We ran GGA-PBEsol on tetragonal Ti-Nb-Co compound Ti$_4$NbCo (P4/mmm) and found that its magnetic moment per atom is 0.03 Bohr magnetons per atom. We ran GGA-PBEsol on hexagonal Ni$_2$Ge (nickel germanide) (P6$_3$/mmc) (+1% (0001) biaxial strain) and found that its DOS near E$_F$ (about ±0.2 eV) is 0.613 states/eV per atom, its E$_{strain}$ is 3.155 meV atom⁻¹ and its mean in-plane stress (negative in compression) is 4.365 GPa. As measured, Zn0.75Mg0.25S (alloy, P63mc) has a band gap of 3.95 eV (film, 300 K, optical transmission). We ran HSE06 hybrid DFT on MgZn3S4 (P-4m2) and found that its computed minimum direct energy gap is 3.589 eV. When monoclinic HgZn$_3$S$_2$Se$_2$ (Pm) is calculated with Stillinger-Weber (force field), the minimum optical phonon frequency ω$_{min}$ at the Γ point (imaginary modes negative) is 64.50 cm-1. When orthorhombic Li$_5$NBr$_2$ (Immm) (P = 12 GPa) is calculated with r2SCAN+D4 (remark: without LO-TO splitting), the highest optical phonon frequency at Γ is 836 cm-1. When orthorhombic CoPS (Pmn2$_1$) (uniaxial strain ε = -1% along [100]) is calculated with GGA-PBEsol (remark: doubtful: the gap is so narrow that the bands may be crossed or inverted), the computed minimum direct energy gap is 0.841 eV. We ran GGA-PBEsol on F6NaRhSr (#149) and found that its minimum optical phonon frequency ω$_{min}$ at the Γ point (imaginary modes negative) is 51.72 cm-1, its average ε$_∞$ is 2.401, its directionally averaged long-wavelength refractive index is 1.550 and its double refraction (n$_e$ − n$_o$) is 0.000. We ran r2SCAN+D3(BJ) on rhombohedral Na$_2$SiSeO$_6$ (R3) (in the Na$_2$SiTeO$_6$ lattice) and found that its computed bandgap energy is 2.92 eV. When tetragonal Cs$_3$AuCl$_2$ (cesium gold chloride) (I4/mmm) is calculated with N12 (remark: without LO-TO splitting), the highest optical phonon frequency at Γ is 137 cm-1. We ran r2SCAN meta-GGA on hexagonal Ti$_2$InP (titanium indium phosphide) (P6$_3$/mmc) and found that its minimum optical phonon frequency ω$_{min}$ at the Γ point (imaginary modes negative) is 65.68 cm-1. We ran GGA-PBEsol on rhombohedral Pb$_4$CdSTe$_4$ (R-3m) (P = 2 GPa) (remark: without LO-TO splitting) and found that its highest optical phonon frequency at Γ is 195 cm-1. When unstrained In2Ge2O7 (C2/m) is measured, the band gap is 4.43 eV. We ran r2SCAN0 on monoclinic In$_2$Ge$_2$O$_7$ (+1.5% (001) biaxial strain) and found that its computed bandgap energy is 4.87 eV. When Al4NP2Sb (P-4m2) (+1.6% biaxial strain in the (110) plane, other dimensions held) is calculated with GGA-PBEsol, the E$_{strain}$ is 5.826 meV atom⁻¹ and the mean in-plane stress (negative in compression) is 2.974 GPa. We ran GAM on rhombohedral Cd$_2$HgZn$_2$Te$_5$ (cadmium mercury zinc telluride) (R3m) and found that its volume per atom is 35.9 Å^3/atom. We ran r2SCAN+D3(BJ) on trigonal SrHfNb$_2$O$_8$ (strontium hafnium niobium oxide) (P-3m1) and found that its directionally averaged hole effective mass (harmonic mean) is 3.200 m_e. When trigonal Ga$_4$Al$_2$PSb$_5$ (P3m1) is calculated with r2SCAN0, the volume per atom is 27.1 Å^3/atom. When Al6GaP4As3 (R3m) is calculated with GW (G₀W₀@r2SCAN), the computed bandgap energy is 1.78 eV. We ran PET-OMat-S (machine-learned potential) on monoclinic Ta$_3$NbAsP$_3$ (Cm) and found that its G$_{VRH}$ is 107.0 GPa, its Hill Young's modulus E$_H$ is 271.4 GPa, its max. Γ phonon freq. (computed cell) is 395.1 cm-1, its mixing energy relative to Nb$_4$AsP$_3$ and Ta$_4$AsP$_3$ in the Cm structure is 1.424 meV atom⁻¹, its Poisson's ratio (Voigt–Reuss–Hill average) is 0.269 and its polycrystalline longitudinal elastic wave velocity v$_l$ is 5.762 km s⁻¹. We ran GGA-PBEsol on tetragonal Sc-Zr-Ag compound Sc$_2$ZrAg$_3$ (P4/mmm) (in the Sc$_2$ZrPd$_3$ lattice) and found that its computed bandgap energy is 0.00 eV. Experiment gives CaCuO2 (P4/mmm) a band gap of 1.5 eV. When tetragonal CaCuO$_2$ (calcium copper oxide) (P4/mmm) is calculated with HSE06 hybrid DFT, the computed bandgap energy is 0.00 eV. When AuCuIn2Te4 (I-42m) is calculated with B3LYP, the volume per atom is 33.7 Å^3/atom. When Lu4O (Pm-3m) is calculated with HSEsol, the DOS near E$_F$ (about ±0.2 eV) is 1.021 states/eV per atom. We ran r2SCAN+rVV10 on Ti2S2SeTe (P3m1) and found that its minimum optical phonon frequency ω$_{min}$ at the Γ point (imaginary modes negative) is 27.34 cm-1. We ran r2SCAN+D3(BJ) on HfSn3S3Se5 (P3m1) (+0.5% uniaxial strain along [11-20]) (remark: without LO-TO splitting) and found that its highest optical phonon frequency at Γ is 327 cm-1.